First-principles data

crystal & symmetry & theory & formation energy from the elements [eV per atom] & expt. \\
\hline
alpha-AlO(OH) & - & LAK & -2.49 & formation enthalpy -2.59 eV/atom (evaluated fit to measured solubilities and phase equilibria) \\
Ba$_{2}$BiFeS$_{5}$ & Pnma & r2SCAN+D3 & -1.46 & - \\